Computed values

1. monoclinic Fe$_{2}$Ni (C2/m, #12), (001) plane strained biaxially by +0.5%: MACE-MPA-0 (machine-learned potential) volume per atom 11.6 Å³/atom
2. orthorhombic ordered SnW$_{0.5}$Mo$_{0.5}$Se$_{4}$ (Imm2, #44): rev-vdW-DF2 volume per atom 23.0 Å³/atom
3. trigonal Co$_{2}$Ag$_{3}$Cu$_{11}$ (P3m1, #156), uniaxial [0001] strain of -2.4%: DFT-LDA volume per atom 11.8 Å³/atom
4. monoclinic Si$_{3}$GeSn$_{2}$ (Cm, #8), uniaxial [001] strain of -0.75%: MACE-MPA-0 (machine-learned potential) volume per atom 25.3 Å³/atom
5. rock-salt NaCl (Fm-3m): rev-vdW-DF2 volume per atom 22.3 Å³/atom [lab value: volume = 22.19 Å³/atom (diffraction)]
6. WO3 (P4/ncc), at 8 GPa: DFT (PBEsol) volume per atom 12.4 Å³/atom [lab value: WO3 (P4/ncc) at ambient pressure: volume = 13.74 Å³/atom (diffraction)]
7. trigonal Ti$_{3}$Mo$_{2}$Cu$_{5}$ (P3m1, #156), pressurized to 15 GPa: EAM (force field) volume per atom 13.4 Å³/atom
8. orthorhombic BaZrPb$_{2}$S$_{7}$ (Imma, #74): DFT (PBEsol) volume per atom 25.3 Å³/atom